First-principles data

ZrSnSe4, sheet, -1% uniaxial strain along a shortest lattice vector by DFT-PBEsol -> density of states within about 0.2 eV of the Fermi level 0.191 states/eV per atom, energy relative to the unstrained cell 0.559 meV/atom, uniaxial stress, positive in tension -0.480 N/m
orthorhombic SnSrO3 (Pnma, no. 62), under an applied pressure of 2.5 GPa by WC (remark: doubtful: it includes the strain energy of another functional's geometry) -> enthalpy relative to the Pm-3m structure -61.76 meV/atom
TiBaO3 (I4/m, no. 87) by SCAN -> hole mass (harmonic mean over directions) 2.237 m_e
ZrS2, 2D sheet, uniaxial strain ε_xx = +1%, x ∥ shortest lattice vector by DFT (LDA) -> ionization potential 6.48 eV
pyrite TiO2 by GFN1-xTB (tight binding) -> shear modulus (Hill average) 65.16 GPa, Young's modulus (Hill average) 171.8 GPa, elastic constant C11 221.6 GPa, elastic constant C12 125.5 GPa, elastic constant C44 79.89 GPa, Poisson's ratio (Hill average) 0.318 [lab value: TiO2 (phase not stated): shear modulus 112 GPa, Young's modulus 288 GPa (polycrystal, 298 K); TiO2 (rutile, P42/mnm): Poisson's ratio 0.27 (ceramic, fully dense)]
ilmenite NaSbO3 (R-3) by DFT-PBEsol -> calculated smallest direct gap 2.658 eV [lab value: band gap 3.6 eV (ilmenite)]
GaInSb2 (P3m1, no. 156) by DFT-r2SCAN -> volume 32.0 Å³/atom
Cr3Si-type PtV3, +3% biaxial strain parallel to (110) by MEAM (force field) -> volume 14.3 Å³/atom [lab value: unstrained PtV3 (Pm-3n): volume 13.95 Å³/atom (diffraction)]
Hf2SnS3Se3, sheet, -3% biaxial strain in its plane by DFT-r2SCAN -> hole mass (harmonic mean over directions) 0.235 m_e, energy relative to the unstrained cell 22.91 meV/atom, mean in-plane stress, positive in tension -3.179 N/m
Al4PbSrTe8 (P422, no. 89) by DFT-PBEsol -> hole mass (harmonic mean over directions) 0.582 m_e
ferroelectric orthorhombic HfO2, (001) plane strained biaxially by +3%, remaining dimensions unchanged by DFT-PBEsol -> mean distance to the nearest neighbour 2.071 Å, shortest distance from O to its first shell of neighbours 2.053 Å, longest distance from O to its first shell of neighbours 2.389 Å
PtPd2Fe (Fmmm, no. 69), AFM, alternating (010) planes by BLYP -> magnetic moment 0.00 μB/atom